tetragonal ordered CdS₀.₅Te₀.₂₅Se₀.₂₅ [I-42m] was studied in Stillinger-Weber (force field), where its GH equals 31.54 GPa, its VRH Young's modulus equals 79.20 GPa, its frequency of the highest optical mode at Γ in the computed cell equals 364.5 cm-1, its energy of mixing ΔE_mix (reference states: Cd₂SSe and Cd₂STe, both in space group P-4m2) equals 3.841 meV atom⁻¹, its νH equals 0.256 and its isotropic aggregate VP equals 4.216 km s⁻¹.
tetragonal ordered Cd₀.₅Zn₀.₅Se [P-4m2] (with +3% equibiaxial strain applied parallel to (001)) was studied in r²SCAN+rVV10, where its calculated largest Eg near the Fermi energy equals 1.292 eV and its calculated E_LUMO − E_HOMO equals 1.292 eV. In experiments on unstrained Cd0.5Zn0.5Se (alloy, F-43m), the band gap is 2.1 eV (experimental value quoted from Adachi's 2009 compilation).
Within LDA, orthorhombic FeB(001) [Pnma] (3.9 Å slab) is found to have a surface energy σ of 3.56 J/m².
monoclinic HfO2 [P21/c] was studied in PBEsol, where its cell length a equals 5.075 Å, its cell parameter along the b axis equals 5.154 Å, its cell length c equals 5.249 Å, its ρ equals 10.33 g cm⁻³, its average nearest-neighbor distance equals 2.062 Å and its conventional unit cell angle β equals 99.57 degrees. Experiment gives HfO2 (P21/c) a = 5.117, b = 5.175, c = 5.291 Å (on the paper's own axes) and a density of 10.108 g/cm³ (monoclinic, baddeleyite type, 298 K, X-ray density).
Within PBEsol, hexagonal FePd(10-10) [P6₃/mmc] (7.0 Å slab) is found to have a density of states within about 0.2 eV of the Fermi energy of 0.845 states/eV per atom, a spin polarization P close to the Fermi level of -64.17 % and a largest local spin magnetic moment μ_spin of 2.968 μB.
Within PBE, the (010) surface of NaAlO2 [Pna21] (10.6 Å film) is found to have an average nearest-neighbor distance of 1.887 Å, a slab thickness between the outermost nuclei of 9.339 Å and a shortest interatomic distance of 1.686 Å.
The (11-20) surface of Be2BiI [P3m1] (8.2 Å film) was studied in HSE06+D3(BJ) (remark: doubtful: the cells may differ in a second way, such as a distortion that only some of them made, so their differences needn't come from the stated change), where its calculated lowest direct band-gap energy E_dir equals 1.001 eV.
A sheet of BiSbTe3 was studied in HSE06@PBE, where its calculated largest Eg near the Fermi energy equals 1.167 eV and its calculated E_LUMO − E_HOMO equals 1.167 eV.
A neutral vacant sulfur site (VS) (site 1 of 3) in trigonal ordered ZrS₁.₅Se₀.₅ [P3m1] (supercell size: 24 atoms) was studied in PBE+D3(BJ), where its density of states within about 0.4 eV of the Fermi energy equals 0.300 states/eV per atom.
Within r2SCAN, a neutral P interstitial in In6P5As [C222] (24-atom cell) is found to have a greatest distance moved by any host atom of 1.116 Å.
Within SevenNet-l3i5 (machine-learned potential), a neutral H interstitial in Ge2Si3 [R-3m] (30-atom cell, Si-rich) is found to have a ΔEf of 0.91 eV.
Within LDA, PtNiSi2 [P4mm] is found to have a volume per atom of 12.8 Å³ per atom.